| Formula | Space group | Case | Theory | Remark | V/N [Å^3/atom] | measured |
|---|---|---|---|---|---|---|
| mercuric chloride | Cmce | - | PBEsol | - | 29.1 | HgCl2 (Pnma): volume = 27.37 Å³/atom (diffraction) |
| In2GaN3 | Cmcm | - | r2SCAN+rVV10 | - | 13.5 | - |
| FeCoSe2 | P-4m2 | - | r2SCAN+rVV10 | - | 17.8 | - |
| ordered In0.25Al0.75As | Amm2 | - | PET-OMat-S+D3(BJ) (machine-learned potential) | - | 24.1 | - |
| Al2Ga2PN3 | Fmm2 | - | MACE-MPA-0 (machine-learned potential) | - | 13.2 | - |
| Bi2P2Se3 | R-3m | - | PET-MAD-S 1.6 (machine-learned potential) | doubtful: it relaxed to a cell whose proportions differ from the given one's by over 8% | 25.5 | - |
| Al4Ga4N7As | Cm | - | PBEsol | - | 12.1 | - |
| B20 AlPt | P213 | - | PET-OMat-S (machine-learned potential) | - | 14.8 | - |
| ordered CuCl0.5I0.5 | P3m1 | - | PET-MAD-S 1.6 (machine-learned potential) | - | 23.3 | - |
| AgCuAl2 | P-6m2 | -0.5% biaxial strain in the (0001) plane | PBEsol | - | 14.6 | - |
| PdNi3Si4 | Pm | +1% biaxial strain in the (100) plane | GFN1-xTB (tight binding) | doubtful: it relaxed to a cell whose proportions differ from the given one's by over 8% | 14.5 | - |
| Al2GaYN4 | P3m1 | - | r2SCAN | - | 12.4 | - |
| zinc-blende ZnS | F-43m | under uniaxial strain of +2% in the [111] direction | WC | - | 19.5 | unstrained ZnS (F-43m): volume = 20.51 Å³/atom (diffraction) |
| cubic zirconium nitride | - | under 2 GPa pressure | TPSS | - | 12.0 | ZrN (Fm-3m) at ambient pressure: volume = 11.99 Å³/atom (diffraction) |
| body-centered cubic molybdenum | - | under 10 GPa pressure | MACE-MPA-0 (machine-learned potential) | - | 15.2 | Mo (Im-3m) at ambient pressure: volume = 15.58 Å³/atom (diffraction) |
| V4Cu3CaO12 | C2/m | - | PBE+U | - | 10.2 | V4Cu3CaO12 (Im-3): volume = 9.66 Å³/atom (diffraction) |
| Ti4MgO8 | R-3m | (0001) biaxial strain, ε = +1.5% | rSCAN | - | 11.4 | - |
| zirconium germanate | P4/nbm | - | r2SCAN | - | 10.3 | ZrGeO4 (I41/a): volume = 10.41 Å³/atom (diffraction) |
| VCo4Ge2 | P42/mnm | - | PBE | - | 12.8 | - |
| Zr4ZnMgO10 | Amm2 | - | rigid-ion Morse (force field) | - | 13.8 | - |
| BiPd | Cmc21 | +0.8% biaxial strain in the (100) plane | PBEsol | - | 21.0 | unstrained BiPd (Cmc21): volume = 20.90 Å³/atom (diffraction) |
| cubic perovskite lanthanum aluminate | - | under uniaxial strain of -0.8% in the [111] direction | PW91 | - | 11.0 | unstrained LaAlO3 (Pm-3m): volume = 11.08 Å³/atom (diffraction) |
| CdTe2 | Pa-3 | - | rSCAN | - | 31.5 | - |
| Al2W3Ta3C4 | P-3m1 | - | PBE | - | 13.0 | - |